Calculated properties

| compound | symmetry | case | experiment | method | result |
|---|---|---|---|---|---|
| CaSnTeO6 | P312, trigonal | - | - | RS-DDH | calculated band gap E_g 5.72 eV |
| SrPbCr2O8 | I-4m2, tetragonal | - | - | HSE06 | D_calc 4.645 g/cm^3; ⟨d_NN⟩ 1.788 Å; length of lattice vector a 7.595 Å; unit-cell edge length c 6.529 Å; average distance from the Pb site to its 8 nearest neighbors 2.603 Å |
| Ti3Mo5 | P4/mmm, tetragonal | - | - | r2SCAN+SOC | atomic volume 15.7 A^3/atom |
| Sc3Fe2Au | P4/mmm, tetragonal | - | - | PBEsol+DMFT | largest lasting magnetic moment of any d shell in the paramagnetic regime 0.324 μB; maximum instantaneous local moment of a d shell 1.695 μB; quasiparticle mass renormalization 1.345 |
| LiGaSe2 | P-4m2 | - | - | TASK | conduction-band effective mass 0.24 m_e |
| cubic caesium lead chloride | - | biaxially strained by +0.5% in the (001) plane | unstrained CsPbCl3 (Pm-3m): volume 35.22 Å³/atom (diffraction) | r²SCAN | atomic volume 36.7 A^3/atom |
| CsSr2BiO5 | Immm | - | - | GW (G0W0 from r2SCAN) | calculated minimum direct band gap 3.299 eV |
| Ba3OS2 | P-3m1, trigonal | ordered, space group P3m1, 17% unlike pairs | - | r2SCAN+D3(BJ)-ATM | m_h* (harmonic average over directions) 0.786 m_e; frequency of the highest optical mode at Γ in the computed cell 324.8 cm^-1; energy difference ΔE with respect to the P-3m1 arrangement having 33% dissimilar-atom pairs -1.147 meV/atom |